GGA-PBE gives hexagonal LaAuGe (P6_3/mmc) an atomic volume of 24.3 Å3/atom. Experiment gives LaAuGe (P63mc) a volume of 23.45 Å³/atom (diffraction).

r2SCAN+U predicts that triclinic Ca2V3O7 (P1) has a net magnetization of 0.42 Bohr magnetons per atom.

r2SCAN+U gives orthorhombic FeVO2(OH)2 (Fdd2) a net magnetization of 0.00 Bohr magnetons per atom.

r²SCAN predicts that monoclinic Rb2Li2SnO4 (P2_1/c) has an atomic volume of 16.6 Å3/atom.